Computed values

CuMoO4 (Cmcm); PET-OMat-S (machine-learned potential); cell volume per atom: 14 A^3/atom [experiment: CuMoO4 (P-1): volume 12.68 Å³/atom (diffraction)]
elemental phosphorus (P) (R3̄m), +1.2% uniaxial strain along [0001]; r2SCAN+D3(BJ); cell volume per atom: 26 A^3/atom [experiment: unstrained P (Cmce): volume 19.03 Å³/atom (293 K, diffraction)]